First-principles data

orthorhombic CoCuGe2(100) slab (space group Pmn21), 3.5-Å-thick slab by PBEsol → surface energy 1.42 J m⁻²
chalcopyrite CdGeAs2 (space group I-42d) by PBEsol → heat of formation -0.06 eV atom⁻¹; vs observed: formation enthalpy = -64.8 kJ/mol
trigonal Ga2CO (space group P3m1) by MACE-MPA-0 (machine-learned potential) → lowest zone-centre optic mode frequency (negative when imaginary) 95.07 cm⁻¹
monoclinic InGa2Al3As6 (space group Pm), Zn_Ga defect (site 1 of 2), 1 out of 4 by PBEsol → cell parameter a 7.030 angstrom, length of lattice vector b 4.041 angstrom, cell parameter along the c axis 9.991 angstrom, mean dopant–neighbour distance over the 4 closest atoms 2.447 angstrom, change in cell volume per atom -0.509 %
rhombohedral In2GaAl2As5(11-20) slab (space group R3m), 4.1-Å-thick slab by PET-OMAD-S+D3(BJ) (machine-learned potential) → surface energy 0.77 J m⁻²
4H-CdI2, Te_I defect (site 1 of 2), 1 out of 16 by PBE+D3 (remark: doubtful) → total spin moment per cell 1 Bohr magnetons
monoclinic MgGeO3 (space group C2/m) by PBEsol → atomic volume 10.9 A^3/atom; vs observed: MgGeO3 (C2/c): volume = 10.88 Å³/atom (293 K, diffraction)
alpha-Ti3O5(001) slab, 4.9-Å-thick slab by LDA → surface energy 1.24 J m⁻²
AuCu3-type YIn3(111) slab, 10.5-Å-thick slab by PBEsol → WF 4.06 eV
hexagonal WMoS2Te2 (space group P-6m2), As_S defect, 1 out of 8 by r2SCAN+rVV10 (remark: doubtful) → total spin moment per cell 0.248 Bohr magnetons, largest on-site spin moment 0.036 Bohr magnetons
orthorhombic GaAl4Sb5(100) slab (space group Imm2), 4.4-Å-thick slab by vdW-DF2 → VBM depth below vacuum 5.04 eV
rhombohedral Cd2Zn3S3Se2 (space group R3m) by LDA → K0 70 GPa
hexagonal BaAgBi(11-20) slab (space group P63/mmc), 9.8-Å-thick slab by PBEsol → surface energy 0.68 J m⁻²
monoclinic InAlGaN3 (space group Cc) by SevenNet-0 (machine-learned potential) → speed of sound (longitudinal, polycrystalline) 7.045 km s⁻¹, transverse sound velocity vt of the polycrystalline aggregate 3.849 km s⁻¹, ΘD (elastic) 549.7 K
orthorhombic In3P2Sb(010) slab (space group Imm2), 19.3-Å-thick slab by PBE → VBM depth below vacuum 4.58 eV
cubic BaSrHfTiO6 (space group F-43m) by PW91 → heat of formation -3.39 eV atom⁻¹
hexagonal Ta2AsP(11-20) slab (space group P-6m2), 10.1-Å-thick slab by PBE → surface energy 2.24 J m⁻²
rhombohedral HfSiC2(11-20) slab (space group R3m), 11.5-Å-thick slab by PBEsol → EA 3.17 eV
Ti8C2SeS (space group C222) by PET-MAD-S 1.6 (machine-learned potential) → atomic volume 15.8 A^3/atom
In2Al2AsSb3 (space group Pm) by r2SCAN+D3(BJ) → calculated largest Eg near the Fermi energy 0.580 eV, calculated energy gap between occupied and unoccupied states 0.580 eV
tetragonal RuO2(100) slab (space group P42/mnm), 6.7-Å-thick slab by SevenNet-l3i5 (machine-learned potential) → surface energy 1.47 J m⁻²
rock-salt ZnO by PBE (remark: doubtful) → cell parameter a 4.339 angstrom, average nearest-neighbor distance ⟨dNN⟩ 2.169 angstrom; vs observed: a = 4.275 Å (rocksalt, high-pressure phase, zero-pressure cell, X-ray diffraction)
CsCl-type CsI (space group Pm-3m), neutral I_i defect, cell size N_atoms = 32 by PBE+D3(BJ) → largest on-site spin moment 0.370 Bohr magnetons
monoclinic Al4P3Sb (space group Cm), neutral v_Al defect (site 4 of 4), 32-site supercell, all Δμ = 0 relative to the elemental phases by PBEsol → energy of formation 4.26 eV
rhombohedral Si5CGe4(11-20) slab (space group R3m), 7.5-Å-thick slab by PBEsol → near-Fermi-level density of states (DOS, window half-width ≈ 0.2 eV) 0.263 states/eV per atom
orthorhombic MgHg4Te5 (space group F222), In_Hg defect (site 1 of 2), 1 out of 12 by PBEsol → cell parameter a 6.538 angstrom, length of lattice vector b 6.533 angstrom, cell parameter along the c axis 32.43 angstrom, mean dopant–neighbour distance over the 4 closest atoms 2.840 angstrom, change in cell volume per atom 1.081 %
rhombohedral Sb2SeTe2 (space group R-3m), 2D form, thickness of 2 layers by HSEsol → calculated lowest direct bandgap 0.724 eV; vs observed: bulk Sb2SeTe2 (alloy, R-3m): band gap = 0.42 eV (98 K, FTIR)
cubic RhAl3(111) slab (space group Pm-3m), 4.4-Å-thick slab by WC (remark: doubtful: it includes the strain energy of another functional's geometry) → surface energy 0.96 J m⁻²
MoS2, 2D form by WC → VBM depth below vacuum 6.03 eV
rhombohedral Mg3Zn2O5 (space group R-3m), neutral v_Zn defect, cell size N_atoms = 40 by PBE → total spin moment per cell 1.963 Bohr magnetons, largest on-site spin moment 0.176 Bohr magnetons
HfTaNbC3 (space group Imm2), neutral Hf vacancy, 30-atom cell by r2SCAN → near-Fermi-level density of states (DOS, window half-width ≈ 0.4 eV) 0.243 states/eV per atom
hexagonal NiSe(10-10) slab (space group P63/mmc), 12.5-Å-thick slab by PBE (remark: doubtful: it includes the strain energy of another functional's geometry) → surface energy 0.33 J m⁻²